DFT results

With r2SCAN, we obtain for Sc$_3$NiGa$_3$Si$_2$ in P-62m, hexagonal a V/N of 16 Å³/atom.
With r2SCAN+rVV10, we obtain for romarchite (SnO) a V/N of 17 Å³/atom. Experiment gives it a volume of 18.13 Å³/atom (296 K, diffraction).
Calculations on InGaSSe2 in R3m with HSE06+D3 yield a V/N of 25 Å³/atom.
Calculations on CaZrSb$_2$ in R3m, rhombohedral with HSE06 yield a V/N of 29 Å³/atom.
With HISS, we obtain for Zr$_2$AgIn in Pmmm, orthorhombic a V/N of 21 Å³/atom.
With PBEsol, we obtain for Al$_{2}$Mn$_{2}$YC in P4/mmm a V/N of 14 Å³/atom.
Calculations on InAl$_3$N$_3$P in Pm, monoclinic with SevenNet-l3i5 (machine-learned potential) yield a V/N of 14 Å³/atom.
Calculations on YSeF in Pnma, orthorhombic with HISS yield a V/N of 22 Å³/atom. In experiments on it, the volume is 21.28 Å³/atom (diffraction).